Computed values

crystal & symmetry & case & observed & theory & remark & enthalpy of formation [eV/atom] \\
\hline
ferroelectric lithium tantalate & - & - & formation enthalpy -1419.2 kJ/mol (hexagonal, 298 K) & SevenNet-l3i5 (machine-learned potential) & - & -2.71 \\
IrO2 & Pa-3 & - & IrO2 (P42/mnm): formation enthalpy -0.838 eV/atom (298 K) & MS-PBEl & doubtful: it includes the strain energy of another functional's geometry & -0.48 \\
orthorhombic Bi$_4$Zn$_4$SrBa & Pmmn & 2/2 superlattice & - & PET-OMat-S (machine-learned potential) & - & -0.33 \\
orthorhombic InCu$_3$ & Pmmn & - & - & HSE & - & -0.05 \\
tetragonal CuLiBaO$_2$ & P-4m2 & 2/2 superlattice & - & GGA-PBEsol & - & -1.68 \\
MoAs2 & Cmc21 & - & - & r²SCAN & - & -0.25 \\
Ti4Fe3Ir & P4/mmm & - & - & BEEF-vdW & doubtful: it includes the strain energy of another functional's geometry & -0.50 \\
Fe3Ge & Fm-3m & - & - & DFT-LDA & doubtful: it includes the strain energy of another functional's geometry & -0.18 \\
monoclinic PbThS$_3$ & P2$_1$/m & - & - & HSE & - & -1.51 \\
tetragonal SnInPt$_2$Ba$_2$Ge$_4$ & P4mm & 1/1 superlattice & - & GGA-PBEsol & - & -0.67 \\
orthorhombic Cu$_5$RhMoTa & Amm2 & 1/1 superlattice & - & DFT-LDA & doubtful: it includes the strain energy of another functional's geometry & 0.14 \\
TiS2 & I-42d & - & TiS2 (P-3m1): formation enthalpy -426.9 kJ/mol (powder, combustion calorimetry) & r²SCAN & - & -1.26 \\
hexagonal CoLa & P6$_3$/mmc & - & - & GGA-PBEsol & - & -0.08 \\
W2B & I4/mcm & - & formation enthalpy -65.3 kJ/mol, or -0.226 eV/atom (tetragonal C16 CuAl2-type, 298 K) & BLYP & doubtful: it includes the strain energy of another functional's geometry & -0.15 \\
tetragonal PbSnIr & P4/nmm & 1/1 superlattice & - & DFT-LDA & - & -0.10 \\
θ-tantalum nitride & - & - & TaN (phase not stated): formation enthalpy -58.2 kcal/mol (298 K) & GGA-PBEsol & - & -1.33 \\